Simulation summary

Task: estimate the LAK result for BiGe2InTe5 in P3m1.
Answer: calculated direct band gap 0.753 eV

Task: estimate the DFT (PBEsol) result for HfGeO4 in Pmn21 (+1.6% biaxial strain in the (001) plane).
Answer: a-axis lattice constant 3.895 angstrom, unit cell dimension b 6.247 angstrom, unit-cell edge length c 8.797 angstrom, ρ 4.889 g cm⁻³, mean nearest-neighbour (NN) spacing 1.832 angstrom and minimum first-shell distance around Hf 1.922 angstrom

Q: What does DFT (PBE) give for zinc-blende silver chloride (+3% [110] uniaxial strain)?
A: The average volume per atom is 27.8 Å³/atom.
Measurements on unstrained AgCl (Fm-3m) find a volume of 21.33 Å³/atom (diffraction).

Task: estimate the SCAN result for HfMoP2 (hafnium molybdenum phosphide) in Imm2 (-2.4% [001] uniaxial strain).
Answer: average vF 3.342 10⁵ m/s

Q: What does DFT-LDA give for MgCuSnGeO6 in R3?
A: The net magnetization is 0.10 Bohr magnetons per atom.

Q: What does DFT (PBEsol) give for K2AgF4 (potassium tetrafluoroargentate(II)) in I4/mmm ((110) in-plane biaxial strain of +0.75%)?
A: The D(E) averaged from about 0.2 eV below to about 0.2 eV above EF is 0.391 states/eV per atom, the energy relative to the unstrained structure is 0.147 meV per atom and the direction-averaged in-plane stress σip (positive for tension) is 0.306 GPa.

Q: What does SevenNet-l3i5 (machine-learned potential) give for TiMoCo4 in P-6m2 (+3.6% shear strain between [0001] and [1-100])?
A: The energy relative to the unstrained structure is 2.151 meV per atom and the shear stress is 1.581 GPa.

Q: What does DFT-LDA give for NbP (niobium phosphide) in I4_1md (under biaxial strain of -2.4% in the (100) plane, other dimensions fixed)?
A: The calculated band gap is 0.00 eV.
In the lab, unstrained NbP (I41md) shows a band gap of 0 eV (a metal, no gap).